Simulation summary

WC predicts that Gd$_{3}$S$_{2}$F$_{4}$ in I4/mmm has a total magnetic moment per atom of 2.3 μ_B/atom.

DFT-PBEsol gives Rh4AuPb3 in P4/mmm a volume per atom of 17 A^3/atom.

DFT-HSE06 gives the Co-Ni compound Co$_{7}$Ni$_{3}$ in C2/m a N(E) within ~0.2 eV of E$_{F}$ of 0.277 states/eV per atom, a spin polarisation in the vicinity of the Fermi level of -22.33 % and a maximum site-projected spin moment of 2.122 Bohr magnetons.

r2SCAN+rVV10 predicts that Mn3AlB4 in Pmmm (+2% biaxial strain in the (001) plane) has a N(E) within ~0.2 eV of E$_{F}$ of 0.498 states/eV per atom, a spin polarisation in the vicinity of the Fermi level of -45.94 % and a maximum site-projected spin moment of 2.672 Bohr magnetons.

r2SCAN+rVV10 predicts that AgPbSeF in P4/nmm ((001) plane strained biaxially by +2%, remaining dimensions unchanged) has a harmonic mean of the directional hole effective masses of 0.684 m_0.

r2SCAN+D3(BJ) gives tetragonal CHN in I4mm (pressure: 2 GPa) a calculated VBM–CBM gap of 6.6 eV.

DFT-r2SCAN gives MgSnBi2 in Pmmn a volume per atom of 29 A^3/atom.

vdW-DF3-opt1 predicts that the Pd-Cu compound Pd$_{3}$Cu$_{7}$ in C2/m has a N(E) within ~0.2 eV of E$_{F}$ of 0.326 states/eV per atom.

DFT-PBEsol gives the V-Nb compound V$_{3}$Nb$_{7}$ in C2/m a frequency of the lowest Γ-point optical mode (negative values denote imaginary frequencies) of 83.68 1/cm.

DFT-PBEsol predicts that Fr2NaLiSe2 in P-4m2 has a mass density of 5.559 g/cc, a nearest-neighbor distance averaged over all atoms of 3.109 Å, a unit-cell parameter a of 4.841 Å, a cell parameter along the c axis of 8.079 Å and an average of the 4 shortest interatomic distances from the Se site of 2.828 Å.

HSE06+D3 predicts that HfSn2SSe5 in P3m1 (+1.5% uniaxial strain along [1-100]) has a CBM effective mass of 0.41 m_0.

DFT (LDA) predicts that tantalum sulfide (TaS$_{2}$) in R$\bar{3}$m (-1% strain applied along the [11$\bar{2}$0] axis) has a N(E) within ~0.2 eV of E$_{F}$ of 0.465 states/eV per atom, a ⟨v$_{F}$⟩ of 5.542 10⁵ m/s, an energy relative to the unstrained structure of 1.099 meV atom⁻¹ and a uniaxial tensile stress (negative in compression) of -1.781 GPa.

DFT-r2SCAN gives the Pd-Co-Ni compound Pd$_{2}$Co$_{3}$Ni$_{2}$ in R3m a unit-cell parameter a of 2.584 Å, a cell parameter along the c axis of 43.87 Å, a mass density of 9.953 g/cc and a nearest-neighbor distance averaged over all atoms of 2.495 Å.

WC predicts that Cd2Hg4S3Se3 in Cm (-1.6% biaxial strain in the (100) plane) has a calculated VBM–CBM gap of 0.0 eV.

r2SCAN+D3(BJ) gives P$_{2}$Se$_{3}$ in P$\bar{3}$m1 (remark: doubtful: the gap is so narrow that the bands may be inverted) a CBM effective mass of 0.10 m_0.

DFT-PBEsol predicts that potassium gallium selenide (KGaSe$_{2}$) in I$\bar{4}$2d (lattice parameters set to KInSe$_{2}$ values) has a CBM effective mass of 0.28 m_0.

HSE06+D3 predicts that C$_{4}$H$_{9}$PO$_{4}$Se in Pc (pressure: 4 GPa) has a mass density of 2.274 g/cc, a nearest-neighbor distance averaged over all atoms of 1.247 Å, a shortest Se–X distance (X in the first shell) of 1.904 Å, a distance from Se to its farthest first-shell neighbor of 1.928 Å and a volumetric change of -21.43 %.

DFT-PBEsol gives 2H-AgAlO$_{2}$ ((11$\bar{2}$0) plane strained biaxially by +2.4%, remaining dimensions unchanged) a calculated VBM–CBM gap of 1.3 eV. As measured, unstrained AgAlO2 (Pna21) has a band gap of 2.83 eV.

DFT-HSE06 predicts that Tl2NbO3F in I4mm (-1% uniaxial strain along [100]) has a calculated VBM–CBM gap of 2.9 eV.

HISS+SOC gives palladium aluminum germanide (Pd$_{2}$AlGe) in P2$_{1}$/c a N(E) within ~0.4 eV of E$_{F}$ of 0.200 states/eV per atom.

MACE-MPA-0 (machine-learned potential) predicts that the Ta-Co-Cu compound TaCo$_{6}$Cu in P4/mmm ([001] axis strained by +3%, remaining dimensions unchanged) has an energy relative to the unstrained structure of 8.232 meV atom⁻¹ and a uniaxial tensile stress (negative in compression) of 7.782 GPa.

MS-B86bl gives uranium platinum germanide (UPt$_{2}$Ge$_{2}$) in P4/nmm (remark: doubtful: it includes the strain energy of another functional's geometry) a formation energy of -0.5 eV/atom.

r2SCAN+D3(BJ) predicts that NbNO2F6 in C2/m (at 1 GPa) (remark: doubtful) has a volume per atom of 13 A^3/atom.

CHGNet 0.3.0 (machine-learned potential) predicts that Ag2Se in Pn-3m has an elastic modulus C$_{11}$ of 41.79 GPa, an elastic modulus C$_{12}$ of 42.50 GPa and an elastic modulus C$_{44}$ of -0.28 GPa.